DFT results

Within HSE, BaPd2Sb2 (P4/nmm) is found to have a calculated VBM–CBM gap of 0.0 eV.

Within GGA-PBEsol, a neutral vacancy on the Ir sublattice (V(Ir)) in tetragonal IrRhW2 (No. 139) (32 atoms per supercell) is found to have a density of states within about 0.4 eV of the Fermi energy of 0.588 states/eV per atom.

Within HSE, La substituting for Mg (La(Mg)) in rhombohedral Cd3MgO6Zn2 (No. 146) (sublattice concentration 1/4) is found to have a calculated largest energy gap near the Fermi level of 1.721 eV and a calculated E_gap (HOMO-LUMO) of 0.000 eV.

A (110)-oriented slab of Al5NiRh2Ru2 (~8 Å thick, outermost Ru replaced by Ir) was studied in DFT-LDA, where its density of states within about 0.2 eV of the Fermi energy equals 0.471 states/eV per atom.

Within GGA-PBEsol, rhombohedral Cl6MnSnTl2 (No. 148) (remark: not the ground state) is found to have a net magnetic moment μ of 0.5 μB per atom.

Within BLYP, Ge substituting for N (Ge(N)) (site 2 of 2) in monoclinic iridium pernitride (No. 14) (sublattice concentration 1/32) is found to have a calculated E_gap (HOMO-LUMO) of 0.000 eV.

Experiment gives NiSi2 (Fm-3m) a volume of 13.17 Å³/atom (diffraction). fluorite-type nickel disilicide was studied in TM, where its atomic volume equals 13 Å^3/atom.

monoclinic AlGa2N3Zr6 (No. 12) was studied in GGA-PBEsol, where its atomic volume equals 16 Å^3/atom.

P substituting for N in Co4N (Pm-3m) (1 in 8) was studied in GGA-PBEsol, where its substitution energy E_sub equals 0.7 eV.

the (11-20) rhombohedral Hg3Te4Zn surface (No. 160) (11.3 Å slab) was studied in PET-OMAD-S+D3(BJ) (machine-learned potential), where its specific surface energy equals 0.4 J/m2.

Within GGA-PBEsol, Heusler HfPd2Sn is found to have a density of states within about 0.4 eV of the Fermi energy of 0.407 states/eV per atom.

hexagonal CCuNb2 (No. 194) was studied in SOGGA, where its density of states within about 0.4 eV of the Fermi energy equals 0.674 states/eV per atom.

Within r²SCAN+SOC, the (100) tetragonal GeMoSi surface (No. 129) (6.8 Å slab) is found to have a calculated VBM–CBM gap of 0.0 eV.

In substituting for Sc (In(Sc)) (site 2 of 2) in tetragonal GaN5Sc4 (No. 139) (sublattice concentration 1/20) was studied in HSE (remark: doubtful: it includes the strain energy of another functional's geometry), where its substitution energy E_sub equals 5.0 eV.

the (100) orthorhombic Ba2Bi2Sn surface (No. 36) (7.0 Å slab) was studied in PET-MAD-S 1.6 (machine-learned potential), where its specific surface energy equals 0.6 J/m2.

the (10-10) alpha-uranium trioxide surface (No. 164) (13.0 Å slab) was studied in r²SCAN, where its EA equals 5.7 eV.

the (11-20) trigonal Al2C2CrNb3 surface (No. 156) (7.6 Å slab) was studied in GGA-PBEsol, where its specific surface energy equals 2.8 J/m2.

Al substituting for Pb (Al(Pb)) (site 2 of 4) in monoclinic Pb4Se4SnTe (No. 8) (sublattice concentration 1/12) was studied in PET-OMat-S (machine-learned potential), where its substitution energy E_sub equals 0.3 eV.

A (101) film of Sr2YCu3O6 (about 11 Å thick (on the ordered crystal's own axes), with Au for the outermost Cu) was studied in GGA-PBEsol, where its calculated VBM–CBM gap equals 0.0 eV.

Pd25Ge9 (P-3) was studied in r²SCAN+SOC, where its density of states within about 0.4 eV of the Fermi energy equals 0.414 states/eV per atom.

the (001) orthorhombic AlCoNb surface (No. 62) (10.9 Å slab) was studied in GGA-PBEsol, where its specific surface energy equals 2.4 J/m2.

Within r²SCAN, orthorhombic Au2GeS4Zn (No. 31) is found to have a ΔHf of -0.3 eV per atom.

Within GGA-PBEsol, a (100)-oriented slab of FeGeRh2 (around 8 Å in thickness, indices relative to the ordered structure's axes, outermost Fe exchanged for Co) is found to have a net magnetic moment μ of 0.8 μB per atom.

Within r²SCAN, cubic CoNbSi (No. 216) is found to have a Poisson's ratio from the Hill-averaged bulk and shear moduli of 0.261, an aggregate compressional wave velocity VP of 7.309 km/s, a transverse sound velocity vt of the polycrystalline aggregate of 4.160 km/s and a ΘD (elastic) of 563.1 K.

the (010) orthorhombic AsNi3S surface (No. 26) (12.9 Å slab) was studied in MS-PBEl, where its density of states within about 0.2 eV of the Fermi energy equals 0.738 states/eV per atom.

Within SCAN+rVV10, a sheet of SnGeSb4Te8 (Pm) (1 layer) (remark: doubtful: it includes the strain energy of another functional's geometry) is found to have a ΔHf of 0.0 eV per atom.

W2NCl8 (P-1) was studied in rVV10, where its density of states within about 0.4 eV of the Fermi energy equals 0.624 states/eV per atom.

Within PET-OMat-S (machine-learned potential), a neutral Cu-on-In antisite in La3Rh2CuIn3 (P31m) (27-atom cell, from the pure elements) is found to have a formation energy of 0.9 eV.

Within r²SCAN, a neutral vacancy on the Cr sublattice (V(Cr)) in tetragonal CrF6Li2 (No. 136) (36-atom host supercell, chemical potentials taken from the elemental phases) (remark: doubtful: it includes the strain energy of another functional's geometry) is found to have a formation energy of 17.2 eV.

the (100) tetragonal AgLaO surface (No. 129) (10.0 Å slab) was studied in HSE (remark: doubtful: the gap is so narrow that the bands may be crossed or inverted), where its calculated VBM–CBM gap equals 0.1 eV.

Within vdW-DF3-opt2, a neutral Sr interstitial in Sr3Pd7Si2 (C2/m) (36-atom cell) is found to have a density of states within about 0.4 eV of the Fermi energy of 0.411 states/eV per atom.

Within r²SCAN, the (10-10) surface of TiNb2Ru3 (P-3m1) (11.4 Å film) is found to have a mean nearest-neighbor separation of 2.580 Å, a film thickness (nucleus to nucleus) of 10.05 Å and a minimum interatomic distance of 2.434 Å.